{"compound": "orthorhombic BrCl₅GeRbTl", "space_group": "Imm2, #44", "method": "DFT (r2SCAN)", "remark": "without LO-TO splitting", "top zone-centre optical mode [cm⁻¹]": 304}
{"compound": "Pb3Sn3S4Se2", "space_group": "P3m1", "system": "+2% uniaxial strain along [0001], other dimensions held", "method": "LAK", "remark": "doubtful: it relaxed to a cell whose proportions differ from the given one's by over 8%", "E_strained − E_unstrained [meV/atom]": 0.806, "uniaxial stress (tension positive) [GPa]": 0.460}
{"compound": "trigonal Al₂As₂InN", "space_group": "P3m1, #156", "method": "DFT-PBEsol", "arithmetic mean of the Voigt and Reuss shear moduli [GPa]": 37.42, "Hill Young's modulus EH [GPa]": 97.52, "C11 [GPa]": 139.2, "C12 [GPa]": 55.98, "C13 [GPa]": 46.90, "C33 [GPa]": 165.4}
{"compound": "HfTe2", "space_group": "P-3m1", "system": "at 1 GPa", "method": "HSE06+D3(BJ)", "remark": "without LO-TO splitting", "top zone-centre optical mode [cm⁻¹]": 202}
{"compound": "rhombohedral In₃Mg₂", "space_group": "R3̄m, #166", "method": "DFT-PBEsol", "remark": "without LO-TO splitting", "top zone-centre optical mode [cm⁻¹]": 229}
{"compound": "rhombohedral AgIr₃Sr₂", "space_group": "R3̄m, #166", "method": "DFT-PBEsol", "formation enthalpy [eV atom⁻¹]": -0.2}
{"compound": "cubic Bi₃GaO", "space_group": "Pm3̄m, #221", "method": "vdW-DF3-opt1", "computed energy gap [eV]": 0.0}
{"compound": "orthorhombic GeS₂", "space_group": "Pna2₁, #33", "method": "DFT (r2SCAN)", "calculated density [g/cm^3]": 3.158, "mean nearest-neighbour (NN) spacing [Å]": 2.220, "lattice parameter a [Å]": 6.062, "cell parameter along the b axis [Å]": 7.955, "unit cell dimension c [Å]": 5.965, "average distance from Ge to its 4 nearest neighbors [Å]": 2.229, "experimental value": "GeS2 (phase not stated): density = 2.94 g/cm³ (287 K)"}
{"compound": "hexagonal Sb2Te", "space_group": "P-3m1", "method": "r2SCAN+D3(BJ)", "remark": "without LO-TO splitting", "top zone-centre optical mode [cm⁻¹]": 176, "experimental value": "Sb2Te (P-3m1): highest zone-centre phonon = 162 cm⁻¹ (film, Raman at room temperature)"}
{"compound": "orthorhombic ordered Cs₀.₅Rb₀.₅KZnO₂", "space_group": "Amm2, #38", "method": "r2SCAN+D3(BJ)", "one-third of the trace of the high-frequency dielectric tensor": 2.860, "directionally averaged long-wavelength refractive index": 1.691}
{"compound": "B2S3", "space_group": "Cmc21", "system": "+1% uniaxial strain along [100]", "method": "DFT (r2SCAN)", "static relative permittivity": 8}
{"compound": "cubic Ba₂CrNbO₆", "space_group": "Fm3̄m, #225", "method": "DFT (r2SCAN)", "remark": "not the ground state", "computed energy gap [eV]": 1.8}
{"compound": "ScAgS2", "space_group": "P-3m1", "method": "WC", "mh* (harmonic average over directions) [mₑ]": 0.351}
{"compound": "InAl4P5", "space_group": "R3m", "system": "+0.5% biaxial strain in the (0001) plane", "method": "M05-2X", "computed Eg (direct) [eV]": 4.976}
{"compound": "BaCaIn2Al2Te8", "space_group": "P422", "system": "-3% biaxial strain in the (001) plane", "method": "DFT (r2SCAN)", "computed Eg (direct) [eV]": 1.250}
{"compound": "LaYAg2Te4", "space_group": "P21", "method": "N12", "remark": "doubtful: the run may have ended in a false, metastable or unconverged electronic or spin state", "computed energy gap [eV]": 1.0}